{"compound": "Al2 N3 Y1", "space_group": "No. 164", "method": "DFT-PBE", "E_f [eV per atom]": -1.16}
{"compound": "Si8C7Ge", "space_group": "Pm", "method": "PET-OMat-S (machine-learned potential)", "volume per atom [Å³ per atom]": 11.5}
{"compound": "Mg4P2Se", "space_group": "P4/mmm", "method": "DFT (LDA)", "near-Fermi-level density of states (DOS, window half-width ≈ 0.2 eV) [states/eV per atom]": 0.426}
{"compound": "Mg1 O2 Zn1", "space_group": "No. 166", "system": "uniaxially strained by +1.5% along [11-20]", "method": "PBE0", "calculated minimum direct energy gap [eV]": 4.757, "expt.": "Mg1 O2 Zn1 (alloy, P63mc): band gap = 4.5 eV (film)"}
{"compound": "Cu1 In2 Li1 Se4", "space_group": "No. 82", "system": "(001)-plane biaxial strain: -3.6%, cell clamped out of plane", "method": "DFT-PBE", "average nearest-neighbour interatomic distance [Å]": 2.454, "shortest bond length from Se to its first coordination sphere [Å]": 2.395, "distance from Se to its farthest first-shell neighbor [Å]": 2.603}
{"compound": "Br2 Cd1", "system": "atomically thin sheet", "method": "DFT-PBEsol", "E_f [eV per atom]": -1.01}
{"compound": "Ag1 H1", "space_group": "No. 186", "method": "DFT-PBEsol", "Hill-averaged shear modulus GH [GPa]": 24.00, "Young's modulus (Voigt–Reuss–Hill average) [GPa]": 66.42, "elastic tensor component C11 [GPa]": 127.1, "elastic tensor component C12 [GPa]": 81.31, "elastic tensor component C13 [GPa]": 76.56}
{"compound": "F2 O2 Pr1 Y1", "space_group": "No. 160", "method": "SevenNet-0 (machine-learned potential)", "bulk modulus K [GPa]": 117}
{"compound": "Ge1 Mn1 N2", "space_group": "No. 156", "system": "(0001)-plane biaxial strain: +2%, cell clamped out of plane", "method": "DFT-PBE", "remark": "not the ground state", "Fermi-surface average of vF [10⁵ m/s]": 2.775, "maximum site-projected spin moment [Bohr magnetons]": 3.020, "mean in-plane normal stress in the tension-positive convention [GPa]": 0.889, "expt.": "unstrained Ge1 Mn1 N2 (phase not stated): ordered moment = 4.8 μB (for Mn, 4.2 K)"}
{"compound": "SiGe", "space_group": "C2/m", "method": "PBE0@PBE", "calculated minimum direct energy gap [eV]": 1.806}
{"compound": "Mg2 S3 Se1 Zn2", "space_group": "No. 156", "system": "(0001) biaxial strain, ε = +0.8%", "method": "SevenNet-l3i5+D3(BJ) (machine-learned potential)", "volume per atom [Å³ per atom]": 21.9}
{"compound": "Co3 Ir2 Si10", "space_group": "No. 12", "method": "MACE-MPA-0 (machine-learned potential)", "bulk modulus K [GPa]": 178}
{"compound": "Zn6SSe5", "space_group": "Cm", "method": "rSCAN", "calculated Eg [eV]": 1.89}
{"compound": "Co1 Pt2 Si6", "space_group": "No. 71", "method": "MACE-MPA-0 (machine-learned potential)", "bulk modulus K [GPa]": 150}
{"compound": "Ga2 Hf1 Mn1", "space_group": "No. 65", "system": "lattice fixed to that of TiMnGa2", "method": "AM05", "near-Fermi-level density of states (DOS, window half-width ≈ 0.2 eV) [states/eV per atom]": 0.559, "spin polarization P close to the Fermi level [%]": -4.61, "maximum site-projected spin moment [Bohr magnetons]": 2.120}
{"compound": "Mo1 Se4 W1", "space_group": "No. 187", "method": "optB88-vdW", "E_f [eV per atom]": -0.59}